Fe2Al2O5(OH)3 (space group Pm) by r2SCAN+rVV10 -> enthalpy of formation -2.01 eV/atom
hexagonal FeInO3 by r2SCAN meta-GGA -> enthalpy of formation -1.76 eV/atom
BeIn2Te4 (space group I-4) by optB88-vdW -> ρ 5.49 g/cc
LuTaW2B8 (space group P6/mmm) by r2SCAN meta-GGA -> enthalpy of formation -0.46 eV/atom
lithium nitride (space group P6/mmm) by GGA-PBE -> cell volume per atom 11.1 Å^3/atom [measured: volume 11.36 Å³/atom (diffraction)]
Ca3B2O4F4 (space group C2) by r2SCAN+rVV10 -> total magnetic moment per atom 0.00 Bohr magnetons per atom
Co2PtAl4 (space group P4/mmm) by GGA-PBE -> maximum atomic magnetic moment μ_max 0.51 μB, μ_0M_s 0.09 T, Fermi-level spin polarization magnitude 16 %, energy by which FM order is favored over the best competing order 1 meV per magnetic atom
NiPdIn2 (space group C2/m) by r2SCAN meta-GGA -> theoretical band gap 0.00 eV
SmIr2P2 (space group P4/nmm) by r2SCAN meta-GGA -> ρ 12.13 g/cc, energy relative to competing phases -33 meV/atom, density of states at the Fermi level 0.29 per eV per atom
GaMoF6 (space group R-3) by r2SCAN+U (remark: the magnetic order is undecided) -> total magnetic moment per atom 0.38 Bohr magnetons per atom
PaN (space group Fm-3m) by r2SCAN meta-GGA -> enthalpy of formation -1.78 eV/atom
RaThF6 (space group R-3) by r2SCAN+rVV10 -> enthalpy of formation -4.30 eV/atom
Li4Os2O7 (space group P-1) by r2SCAN meta-GGA -> enthalpy of formation -1.66 eV/atom
LiCoSCl (space group I212121) by r2SCAN meta-GGA -> cell volume per atom 20.1 Å^3/atom
Gd3FeAl5 (space group C2/m) by r2SCAN meta-GGA -> cell volume per atom 20.0 Å^3/atom
SrAg2Se2 (space group I4/mmm) by HSEsol -> theoretical band gap 1.22 eV
CuSi4P3 (space group Pmm2) by r2SCAN meta-GGA -> ρ 3.02 g/cc, atomization energy per atom 4.28 eV/atom, density of states at the Fermi level 0.059 per eV per atom
P4O4S6 (space group P-421c) by r2SCAN+D4 -> ρ 2.22 g/cc, energy relative to competing phases 147 meV/atom
BaAuTeF (space group P21/m) by r2SCAN+rVV10 -> enthalpy of formation -2.10 eV/atom
Mg2Mn3Si5N10 (space group P1) by r2SCAN meta-GGA -> enthalpy of formation -1.10 eV/atom
Li2AgP (space group P63/mmc) by HSE06 hybrid DFT -> cell volume per atom 15.6 Å^3/atom
PbCu3O4 (space group Imma) by r2SCAN meta-GGA -> cell volume per atom 12.2 Å^3/atom
spinel calcium ferrite by r2SCAN meta-GGA -> enthalpy of formation -2.05 eV/atom [measured: CaFe2O4 (Pnma): formation enthalpy -2.1862 eV/atom (298 K)]
lutetium oxyfluoride (space group R-3m) by G₀W₀@r2SCAN -> smallest direct energy gap from single-shot GW with r²SCAN orbitals and eigenvalues 7.57 eV, minimum direct gap minus fundamental gap from G0W0 on top of r2SCAN 0.34 eV